Calculated properties

PtGe2 (P6/mmm, #191) was studied in r2SCAN, where its average volume per atom equals 16.9 Å³ per atom. Experiment gives PtGe2 (Pnnm) a volume of 17.39 Å³/atom (diffraction).